Computed values

[PET-OMat-S (machine-learned potential)] Li2Zn [P6/mmm]: lowest zone-center optical phonon frequency (negative if imaginary) = 29.83 cm-1
[DFT (PBE)] fcc tantalum metal (remark: doubtful: the cell is unstable against strain in DFT): elastic stiffness constant C11 = 114.8 GPa, elastic stiffness constant C12 = 230.0 GPa, elastic stiffness constant C44 = 60.01 GPa
[TPSS] WMoS4 (tungsten molybdenum sulfide), two-dimensional (2D) nanosheet, uniaxial ΔL/L_0 = +2% along the in-plane direction orthogonal to a shortest lattice vector: electron affinity (EA) = 4.1 eV
[revPBE] cubic lanthanum orthoferrite [No. 221]: DOS within ~0.2 eV of E_F = 0.443 states/eV per atom, spin polarisation of the electronic states near the Fermi level = -51.96 %, maximum atom-resolved spin moment = 2.680 Bohr magnetons; vs expt.: LaFeO3 (Pnma): ordered moment 3.77 μB (powder, for Fe, time-of-flight neutron diffraction)
[DFT (r2SCAN)] SrAl2TiO6 (strontium aluminum titanium oxide) [No. 121]: hole eff. mass (directional harmonic avg.) = 1.065 m_e
[HSE06@PBE] Bi2Se3, sheet: ionization potential = 6.3 eV
[DFT (PBE)] CrCoNi2B4 (chromium cobalt nickel boride) [No. 6], +0.75% (001) biaxial strain: volume per atom = 8 Å^3/atom
[DFT (PBEsol)] Ag5PS4Cl2 [No. 38], +2% uniaxial deformation along [001]: volume per atom = 21 Å^3/atom; vs expt.: unstrained Ag5PS4Cl2 (Amm2): volume 21.53 Å³/atom (diffraction)